Formula  Space group  System  experiment  Functional  Remark  Result
Hf<sub>2</sub>ZrTiO<sub>8</sub>  Pm  -  -  SCAN  -  calculated maximum gap around the Fermi energy 3.425 eV; calculated HOMO-LUMO energy gap ΔE<sub>HL</sub> 3.425 eV
K<sub>3</sub>BiO<sub>3</sub>  P2<sub>1</sub>3  As incorporated on the Bi sublattice, site fraction 1/4  -  PBE+D3(BJ)  -  calculated maximum gap around the Fermi energy 2.663 eV; calculated HOMO-LUMO energy gap ΔE<sub>HL</sub> 2.663 eV
BGSe (BaGa<sub>4</sub>Se<sub>7</sub>)  Pc  neutral Ga vacancy (site 1 of 4), simulation box of 24 atoms  undoped BaGa4Se7 (Pc): band gap 2.73 eV  DFT-r2SCAN  -  calculated maximum gap around the Fermi energy 1.589 eV; calculated HOMO-LUMO energy gap ΔE<sub>HL</sub> 0.000 eV
BaZrO3  I4/mcm  -  BaZrO3 (cubic perovskite, Pm-3m): band gap 5.3 eV  revPBE  -  calculated maximum gap around the Fermi energy 3.218 eV; calculated HOMO-LUMO energy gap ΔE<sub>HL</sub> 3.218 eV
bismuth telluride chloride (BiTeCl)  P6<sub>3</sub>mc  -  band gap 0.7 eV (polar hexagonal layered, optical spectroscopy)  PBE0  -  calculated maximum gap around the Fermi energy 2.398 eV; calculated HOMO-LUMO energy gap ΔE<sub>HL</sub> 2.398 eV
Si<sub>7</sub>Ge<sub>5</sub>N<sub>16</sub>  P1  Sb incorporated on the Ge sublattice (site 1 of 5), site fraction 1/5  -  HSE06@PBE  -  calculated maximum gap around the Fermi energy 2.369 eV; calculated HOMO-LUMO energy gap ΔE<sub>HL</sub> 1.046 eV; net magnetic moment of the simulation cell (spin only) 0.994 Bohr magnetons; largest local spin magnetic moment μ<sub>spin</sub> 0.192 Bohr magnetons
HfSi<sub>2</sub>N<sub>4</sub>  Pm  -  -  rSCAN  -  calculated maximum gap around the Fermi energy 2.891 eV; calculated HOMO-LUMO energy gap ΔE<sub>HL</sub> 2.891 eV
MoSeTe  P6<sub>3</sub>mc  Cl incorporated on the Se sublattice, 1-in-8 doping, with +1% equibiaxial strain parallel to (0001)  -  DFT-r2SCAN  -  calculated maximum gap around the Fermi energy 0.501 eV; calculated HOMO-LUMO energy gap ΔE<sub>HL</sub> 0.000 eV
Bi3SbTe6  R3m  As substituting for Te (site 4 of 6), 16.7% As  -  DFT (LDA)  -  calculated maximum gap around the Fermi energy 0.208 eV; calculated HOMO-LUMO energy gap ΔE<sub>HL</sub> 0.000 eV
SiO2  I-4m2  Ag substituting for Si (site 1 of 2), 20% Ag  undoped SiO2 (phase not stated): band gap 8.8 eV (approximate value)  DFT-PBEsol  -  calculated maximum gap around the Fermi energy 4.423 eV; calculated HOMO-LUMO energy gap ΔE<sub>HL</sub> 0.000 eV
GaAl<sub>5</sub>P<sub>6</sub>  Pm  Se incorporated on the P sublattice (site 6 of 6), site fraction 1/12  -  DFT (LDA)  -  calculated maximum gap around the Fermi energy 1.291 eV; calculated HOMO-LUMO energy gap ΔE<sub>HL</sub> 0.000 eV
ZnSb2O4  P42/mbc  Cu substituting for Zn, 1 in 4  -  DFT-HSE06  doubtful  calculated maximum gap around the Fermi energy 3.619 eV
InGa3S4  P3m1  neutral S vacancy (site 4 of 4), 32-atom cell  -  rev-vdW-DF2  doubtful  calculated maximum gap around the Fermi energy 0.421 eV
tetragonal BTO  P4mm  -  band gap 3.2 eV  DFT-PBE  -  calculated maximum gap around the Fermi energy 1.852 eV; calculated HOMO-LUMO energy gap ΔE<sub>HL</sub> 1.852 eV
GaAlAs<sub>2</sub>  P1  -  -  DFT-PBE  -  calculated maximum gap around the Fermi energy 1.191 eV; calculated HOMO-LUMO energy gap ΔE<sub>HL</sub> 1.191 eV
ScBiO<sub>2</sub>Te  Fmm2  neutral Bi-on-Te antisite, (110) biaxial strain ε = -2% (indexed on the ordered crystal's axes), 25 atoms per cell  -  DFT-PBEsol  -  calculated maximum gap around the Fermi energy 0.435 eV; calculated HOMO-LUMO energy gap ΔE<sub>HL</sub> 0.000 eV
BeCd<sub>4</sub>Zn<sub>3</sub>Te<sub>8</sub>  Pm  -  -  HSE06@PBE  -  calculated maximum gap around the Fermi energy 1.940 eV; calculated HOMO-LUMO energy gap ΔE<sub>HL</sub> 1.940 eV
HfZrO4  I-4m2  neutral O vacancy (next to 1 Hf and 2 Zr), 30-atom cell  -  PBE+rVV10L  -  calculated maximum gap around the Fermi energy 2.973 eV; calculated HOMO-LUMO energy gap ΔE<sub>HL</sub> 1.049 eV
MgCd<sub>3</sub>S<sub>4</sub>  Amm2  In incorporated on the Cd sublattice (site 2 of 2), In doping level: 16.7%  -  PBE+D3  -  calculated maximum gap around the Fermi energy 1.147 eV; calculated HOMO-LUMO energy gap ΔE<sub>HL</sub> 0.000 eV
WMoTe4  P-6m2  under -1.5% of biaxial strain in the (0001) plane  -  optB88-vdW  -  calculated maximum gap around the Fermi energy 0.723 eV; calculated HOMO-LUMO energy gap ΔE<sub>HL</sub> 0.723 eV
KCrP2S7  C2  neutral P-on-S antisite (site 3 of 4), 33-atom cell  -  DFT-PBEsol  -  calculated maximum gap around the Fermi energy 0.601 eV; calculated HOMO-LUMO energy gap ΔE<sub>HL</sub> 0.601 eV
InGa<sub>3</sub>Al<sub>2</sub>N<sub>6</sub>  P3m1  neutral Ga vacancy (site 1 of 3), simulation box of 36 atoms  -  DFT-PBEsol  doubtful: the moment doesn't fit the electron count, so bands are partly filled on this k-mesh  calculated maximum gap around the Fermi energy 0.683 eV; calculated HOMO-LUMO energy gap ΔE<sub>HL</sub> 0.000 eV
Al2PAs  Cm  Te substituting for As, under -3.6% of biaxial strain in the (11-20) plane ({110} on the underlying cubic axes), 11.1% Te  -  DFT-PBEsol  -  calculated maximum gap around the Fermi energy 0.564 eV; calculated HOMO-LUMO energy gap ΔE<sub>HL</sub> 0.000 eV
SnSi<sub>4</sub>Ge<sub>5</sub>  I-4m2  Al incorporated on the Si sublattice (site 1 of 2), site fraction 1/12  -  DFT-PBE  -  calculated maximum gap around the Fermi energy 0.223 eV; calculated HOMO-LUMO energy gap ΔE<sub>HL</sub> 0.000 eV
GaAlSeS  P3m1  Ge substituting for Ga (next to 1 Ga and 3 S), 1 in 8  -  PBE+D3(BJ)  doubtful: the moment doesn't fit the electron count, so bands are partly filled on this k-mesh  calculated maximum gap around the Fermi energy 0.344 eV; calculated HOMO-LUMO energy gap ΔE<sub>HL</sub> 0.000 eV
GaBAs<sub>2</sub>  R3m  -  -  PBE0@PBE  -  calculated maximum gap around the Fermi energy 1.465 eV; calculated HOMO-LUMO energy gap ΔE<sub>HL</sub> 1.465 eV
Mo2SSe3  P3m1  -  -  r²SCAN0  -  calculated maximum gap around the Fermi energy 1.982 eV; calculated HOMO-LUMO energy gap ΔE<sub>HL</sub> 1.982 eV
Ga<sub>5</sub>AlAs<sub>6</sub>  P3m1  -  -  HSE06@PBE  -  calculated maximum gap around the Fermi energy 1.262 eV; calculated HOMO-LUMO energy gap ΔE<sub>HL</sub> 1.262 eV
Al<sub>3</sub>PAsSb  P3m1  -  -  MS2  -  calculated maximum gap around the Fermi energy 0.844 eV; calculated HOMO-LUMO energy gap ΔE<sub>HL</sub> 0.844 eV
α-germanium monosulfide  -  P incorporated on the S sublattice, site fraction 1/16  undoped GeS (Pnma): band gap 1.65 eV  r²SCAN+rVV10  -  calculated maximum gap around the Fermi energy 1.069 eV; calculated HOMO-LUMO energy gap ΔE<sub>HL</sub> 0.000 eV
GePtS<sub>2</sub>Se<sub>2</sub>  -  Cl incorporated on the Se sublattice in a sheet, site fraction 1/12  -  DFT-PBEsol  -  calculated maximum gap around the Fermi energy 0.909 eV; calculated HOMO-LUMO energy gap ΔE<sub>HL</sub> 0.000 eV
SnSi<sub>5</sub>C<sub>6</sub>  R3  -  -  PBEsol0  -  calculated maximum gap around the Fermi energy 3.936 eV; calculated HOMO-LUMO energy gap ΔE<sub>HL</sub> 3.936 eV